Computed values

Calculations on Al5PtPd2 [I4/mmm] with PBEsol yield a V/N of 14.5 Å3/atom. With rev-vdW-DF2, we obtain for Sn2S3Se [P-1] (-2.4% biaxial strain in the (001) plane) a V/N of 23.5 Å3/atom. Calculations on MnSiN2 [R-3m] with SevenNet-l3i5 (machine-learned potential) (remark: not the ground state; doubtful: it relaxed to a cell whose proportions differ from the given one's by over 8%) yield a V/N of 11.1 Å3/atom. In experiments on MnSiN2 (Pna21), the volume is 10.83 Å³/atom (diffraction). Calculations on rhombohedral Cd<sub>3</sub>Mg<sub>2</sub>SSe<sub>4</sub> [R3m] with PBEsol yield a V/N of 26.7 Å3/atom. With PET-MAD-S 1.6 (machine-learned potential), we obtain for orthorhombic In<sub>4</sub>AlP<sub>4</sub>Sb [Imm2] (-1.5% equibiaxial strain in (001)) a V/N of 25.8 Å3/atom. Calculations on monoclinic Si [C2/m] (+2.4% equibiaxial strain in (010)) with HSE06 yield a V/N of 21.7 Å3/atom. In experiments on unstrained Si (Fd-3m), the volume is 20.02 Å³/atom (diffraction). Calculations on SiSe2 [Ibam] (-0.75% uniaxial strain along [100]) with r²SCAN+D3(BJ) (remark: doubtful: it relaxed to a cell whose proportions differ from the given one's by over 8%) yield a V/N of 27.9 Å3/atom. Experiment gives unstrained SiSe2 (Ibam) a volume of 28.28 Å³/atom (diffraction). With vdW-DF-cx, we obtain for tetragonal La<sub>2</sub>Ni<sub>4</sub>AlSi<sub>3</sub> [P-4m2] a V/N of 16.2 Å3/atom. With PET-MAD-S 1.6 (machine-learned potential), we obtain for Ba2In5Al3 [P-4m2] a V/N of 27.5 Å3/atom. With PBEsol, we obtain for tetragonal Li<sub>3</sub>NbO<sub>4</sub> [I-42m] a V/N of 11.3 Å3/atom. In experiments on Li3NbO4 (C2/m), the volume is 9.39 Å³/atom (20 K, diffraction). Calculations on rhombohedral TiW<sub>2</sub>Mo<sub>4</sub>Al [R3m] (-2% strain applied along the [0001] axis) with r²SCAN yield a V/N of 15.5 Å3/atom. With PBEsol, we obtain for PbCu₄SiS₄Se₂ [#8] (-2.4% biaxial strain in the (001) plane) a V/N of 19.3 Å3/atom.